Calculated properties

Q: What does DFT (PBEsol) give for Zr$_{3}$Hf$_{3}$Si$_{2}$O$_{16}$ (C2, no. 5) (in the Hf$_{3}$Zr$_{3}$Ti$_{2}$O$_{16}$ lattice)?
A: The calculated band gap is 3.93 eV.

Task: estimate the HSE06@PBE result for B6N5P (P-62m) (at 3 GPa).
Answer: calculated band gap 1.46 eV

Q: What does HSE06 hybrid DFT give for ordered In$_{0.5}$Al$_{0.5}$Sb (P$\bar{4}$m2, no. 115)?
A: The calculated band gap is 1.15 eV.

Q: What does DFT (PBEsol) give for Li$_{2}$SiO$_{3}$ (lithium metasilicate) (Cmc2$_{1}$, no. 36)?
A: The calculated band gap is 5.15 eV.

Q: What does HSE06 hybrid DFT give for a 2D sheet of SnMgBr$_{6}$?
A: The calculated band gap is 3.13 eV.

Task: estimate the r2SCAN meta-GGA result for TiCuPt$_{2}$ (P4/mmm, no. 123) (external pressure of 16 GPa).
Answer: calculated band gap 0.00 eV

Task: estimate the DFT (PBE) result for zinc-blende gallium bismuthide (-2% equibiaxial strain in (110)).
Answer: calculated band gap 0.00 eV

Task: estimate the r2SCAN meta-GGA result for ZnPbSSe (P$\bar{6}$m2, no. 187).
Answer: calculated band gap 0.94 eV

Q: What does DFT (PBE) give for ZrSc$_{2}$As$_{2}$Se$_{2}$ (Pmmm, no. 47) (-2% equibiaxial strain in (001))?
A: The calculated band gap is 0.00 eV.

In the lab, unstrained CdS (cubic, F-43m) shows a band gap of 2.5 eV (direct).
Q: What does GW (G₀W₀@PBE) give for zinc-blende cadmium sulphide (F$\bar{4}$3m, no. 216) (+3% uniaxial deformation along [001], cell otherwise fixed)?
A: The calculated band gap is 1.81 eV.

Q: What does PBE0@PBE give for cotunnite-type magnesium hydride?
A: The calculated band gap is 3.52 eV.

Task: estimate the DFT (PBE) result for Pb$_{2}$BeS$_{2}$Se (P3m1, no. 156).
Answer: calculated band gap 0.60 eV

Q: What does r2SCAN meta-GGA give for PbSi$_{4}$C$_{5}$ (P3m1, no. 156)?
A: The calculated band gap is 0.39 eV.

In experiments on ZnGeAs2 (I-42d), the band gap is 1.15 eV.
Q: What does DFT (PBE) give for chalcopyrite ZnGeAs2 (I-42d)?
A: The calculated band gap is 0.18 eV.

Q: What does vdW-DF-cx give for V$_{4}$TiZrSi$_{12}$ (P2, no. 3) (+2.25% shear, axes [100] and [010])?
A: The calculated band gap is 0.00 eV.

In the lab, unstrained InGaO3 (β-Ga2O3 type, C2/m) shows a band gap of 3.3 eV (approximate).
Q: What does mBJ give for InGaO$_{3}$ (R$\bar{3}$, no. 148) (in the ScInO$_{3}$ lattice)?
A: The calculated band gap is 2.95 eV.